{"compound": "Re6Fe6AlGa3", "space_group": "Fmm2", "method": "DFT-PBEsol", "density of states within about 0.4 eV of the Fermi level [states/eV per atom]": 0.943, "spin polarisation near the Fermi level [%]": -15.73, "largest spin moment on one atom [μB]": 2.238}
{"compound": "AlPtBa2", "space_group": "#160", "system": "(11-20) face, 4.4 Å thick film", "method": "DFT-PBEsol", "surface energy [J/m²]": 0.51}
{"compound": "AgPt5", "space_group": "#123", "system": "(110) face, 5.9 Å thick film", "method": "DFT-HSE06", "work function [eV]": 5.43}
{"compound": "Sn3Ba2O8", "space_group": "#12", "system": "(110) face, 5.7 Å thick film", "method": "HSE12", "electron affinity [eV]": 2.10}
{"compound": "Y3MnAl3SiGe", "space_group": "P-6", "method": "DFT (LDA)", "energy of mixing from Y3MnAl3Si2 and Y3MnAl3Ge2 in the P-62m structure [meV/atom]": 0.181}
{"compound": "BaSrZr2O6", "space_group": "I-42m", "method": "MACE-MPA-0 (machine-learned potential)", "lowest optical phonon at the zone centre (negative if imaginary) [cm⁻¹]": -61.30}
{"compound": "MoNbCr2N4", "space_group": "#156", "method": "DFT-HSE06", "remark": "doubtful: a missing or small moment may come from starting with too little spin, or none", "density of states within about 0.4 eV of the Fermi level [states/eV per atom]": 0.367}
{"compound": "La2AuAl7", "space_group": "P4mm", "system": "Pb substituting for Al (site 2 of 5), 1 in 28", "method": "OFR2", "remark": "doubtful: it includes the strain energy of another functional's geometry", "substitution energy [eV]": 0.95}
{"compound": "Cu4Cd2Ge2SeSTe6", "space_group": "Cm", "method": "DFT-r2SCAN", "remark": "doubtful: the gap is so narrow that the bands may be crossed or inverted", "calculated band gap [eV]": 0.14}
{"compound": "ZnBeTeS", "space_group": "#8", "method": "DFT-r2SCAN", "remark": "doubtful", "hole mass (harmonic mean over directions) [m_e]": 0.339}
{"compound": "MoP2", "space_group": "#36", "observed": "a = 3.145, b = 11.184, c = 4.984 Å (X-ray powder diffraction, on the paper's own axes)", "method": "DFT-r2SCAN", "lattice constant a [Å]": 3.162, "lattice constant b [Å]": 11.20, "lattice constant c [Å]": 5.000}
{"compound": "La2Ni2Ga", "space_group": "P4/mbm", "system": "Fe substituting for Ni, 1 in 12", "method": "DFT-PBEsol", "substitution energy [eV]": 1.18}
{"compound": "AgAu9Mg2", "space_group": "#123", "system": "Pb_Mg center, 1 of 4 replaced", "method": "DFT-r2SCAN", "lattice constant a [Å]": 4.177, "lattice constant c [Å]": 12.29, "mean distance from the doped site to its 12 nearest neighbours [Å]": 3.004, "change in volume per atom [%]": 3.135}
{"compound": "Ca5SrS6", "space_group": "#12", "system": "(010) face, 6.0 Å thick film", "method": "HISS", "ionization potential [eV]": 4.91}
{"compound": "Cu2Pt3Fe", "space_group": "#65", "system": "(010) face, 17.5 Å thick film", "method": "DFT-r2SCAN", "surface energy [J/m²]": 2.10}
{"compound": "In3GaP4", "space_group": "Pm-3m", "method": "BEEF-vdW", "volume [Å³ per atom]": 20.6}
{"compound": "Hf4Ca4O11", "space_group": "#6", "system": "Y_Hf center (6-fold site), 1 of 8 replaced", "method": "DD-RSH-CAM", "calculated widest gap near the Fermi level [eV]": 3.258, "calculated gap between filled and empty levels [eV]": 1.759, "net spin moment of the cell [μB]": 1, "largest spin moment on one atom [μB]": 0.029}
{"compound": "AgNiMg2", "space_group": "#225", "system": "(110) face, 8.9 Å thick film", "method": "DFT-HSE06", "calculated band gap [eV]": 0.00}
{"compound": "MnRaSbF", "space_group": "#129", "system": "(101) face, 8.2 Å thick film", "method": "DFT-r2SCAN", "remark": "not the ground state", "density of states within about 0.2 eV of the Fermi level [states/eV per atom]": 0.247, "spin polarisation near the Fermi level [%]": -81.37, "largest spin moment on one atom [μB]": 4.544}
{"compound": "RuZr4N2", "space_group": "#63", "system": "Sc_Zr center (next to 2 N and 2 Ru), 1 of 16 replaced", "method": "DFT-r2SCAN", "substitution energy [eV]": 0.21}
{"compound": "GaMn2Ge", "space_group": "#107", "system": "(110) face, 7.7 Å thick film", "method": "HSE03", "density of states within about 0.2 eV of the Fermi level [states/eV per atom]": 0.434, "spin polarisation near the Fermi level [%]": -39.83, "largest spin moment on one atom [μB]": 4.179}
{"compound": "Ni5TiSi", "space_group": "#123", "system": "Si_Ti^0 center, 28 atoms per supercell", "method": "DFT-PBEsol", "density of states within about 0.4 eV of the Fermi level [states/eV per atom]": 0.299}
{"compound": "CaCu2Zn9", "space_group": "P6/mmm", "system": "In substituting for Zn (8-fold site), 1 in 27", "method": "DFT-r2SCAN", "substitution energy [eV]": -0.20}
{"compound": "HfPt2Ag", "space_group": "P4/mmm", "method": "mBEEF", "density of states within about 0.4 eV of the Fermi level [states/eV per atom]": 0.266}
{"compound": "NbTa2K3O9", "space_group": "#65", "system": "Va_K^0 center (site 1 of 2), 30 atoms per supercell", "method": "WC", "calculated widest gap near the Fermi level [eV]": 1.803, "calculated gap between filled and empty levels [eV]": 0.000}
{"compound": "HgSe", "space_group": "#59", "system": "(001) face, 6.4 Å thick film", "method": "GAM", "remark": "doubtful: it includes the strain energy of another functional's geometry", "surface energy [J/m²]": 0.25}
{"compound": "low-temperature triclinic IrTe2", "system": "(001) face, 8.5 Å thick film", "method": "DFT-PBEsol", "surface energy [J/m²]": 0.72}
{"compound": "HfLa3Sb5", "space_group": "#193", "system": "Va_La^0 center, 36 atoms per supercell, pure elements as reference", "method": "DFT-PBEsol", "remark": "doubtful", "defect formation energy [eV]": 4.03}
{"compound": "Ca2PdAu", "system": "(010) film, about 9 Å thick (on the ordered crystal's own axes), with Zn for the outermost Au", "method": "HISS+SOC", "work function [eV]": 3.11}
{"compound": "Mo2W3Ge2Si8", "space_group": "#12", "method": "DFT-HSE06", "density of states within about 0.4 eV of the Fermi level [states/eV per atom]": 0.069}
{"compound": "rhombohedral graphite (C)", "space_group": "R-3m", "system": "Ge substituting for C, 1 in 50", "method": "rMS-RPBEl", "remark": "doubtful: it includes the strain energy of another functional's geometry", "substitution energy [eV]": 5.21}
{"compound": "MgGa", "space_group": "P-6m2", "system": "(11-20) surface, 7.9 Å film", "method": "HSE12", "density of states within about 0.2 eV of the Fermi level [states/eV per atom]": 0.302}